HfVSe4 (P2/m) / DFT-LDA (remark: doubtful: it includes the strain energy of another functional's geometry) / formation energy -0.96 eV per atom
MgSnN2 (R3m) / PET-MAD-S 1.6 (machine-learned potential) (remark: without LO-TO splitting) / highest zone-center phonon 698 cm⁻¹
fluorite-type AuGa2 / PET-MAD-S 1.6 (machine-learned potential) / volume 18.8 Å³ per atom; vs expt.: volume = 18.57 Å³/atom (diffraction)
NaCl-type RbBr / r2SCAN meta-GGA / volume 41.5 Å³ per atom; vs expt.: volume = 40.65 Å³/atom (diffraction)
Sc3AlO6 (R3) / DFT (PBEsol) (remark: doubtful) / electron effective mass 2.54 electron masses
La2ScGaO6 (Fm-3m) / DFT (PBEsol) / volume 12.3 Å³ per atom
Cd2Zn2S3Se (P3m1), +1% uniaxial strain along [0001] / DFT (PBEsol) / lattice constant a 3.980 Å / lattice constant c 13.30 Å / density 4.829 g/cm³ / mean distance to the nearest neighbour 2.421 Å / shortest distance from Se to its first shell of neighbours 2.445 Å / longest distance from Se to its first shell of neighbours 2.453 Å
MnFe3 (Pmm2) / MEAM (force field) / bulk modulus 161 GPa
MgPb2S2Se (Immm), -3.6% biaxial strain in the (001) plane / DFT-LDA / volume 22.1 Å³ per atom
CuAu-ordered Al0.5Ga0.5N (P-4m2) / DFT (PBEsol) (remark: without LO-TO splitting) / highest zone-center phonon 686 cm⁻¹
PtPb4C4Sn (P3m1) / PET-OMat-S (machine-learned potential) / shear modulus (Hill average) 19.04 GPa / Young's modulus (Hill average) 52.89 GPa / elastic constant C11 133.6 GPa / elastic constant C12 41.02 GPa / elastic constant C13 46.13 GPa / elastic constant C33 191.3 GPa
rock-salt PbTe (Fm-3m), +0.5% uniaxial strain along [001] / PET-MAD-S 1.6 (machine-learned potential) (remark: without LO-TO splitting) / highest zone-center phonon 35 cm⁻¹; vs expt.: unstrained PbTe (rock salt, Fm-3m): highest zone-centre phonon = 18 cm⁻¹ (5 K, optical spectroscopy)
LaYLu2O6 (P4/mmm) / DFT (PBEsol) / density 7.697 g/cm³ / mean distance to the nearest neighbour 2.253 Å / lattice constant a 4.173 Å / lattice constant c 8.345 Å / mean distance from the Lu site to its 6 nearest neighbours 2.087 Å
Cs2Se3 (Cmc21) / DFT-LDA / hole mass (harmonic mean over directions) 1.193 m_e
ordered W0.25Mo0.75 (C2/m), R-3m order / DFT (PBEsol) / density of states within about 0.4 eV of the Fermi level 0.611 states/eV per atom / energy relative to the P2/m order 0.041 meV/atom
Y3GaN4 (P-43m) / DFT (PBE) / density 4.901 g/cm³ / mean distance to the nearest neighbour 2.140 Å / lattice constant a 5.104 Å / mean distance from the Ga site to its 4 nearest neighbours 2.067 Å